{"compound": "4H-NbSe2", "space_group": "P-6m2", "lab value": "volume = 22.24 Å³/atom (diffraction)", "method": "rev-vdW-DF2", "volume [Å³/atom]": 21.6}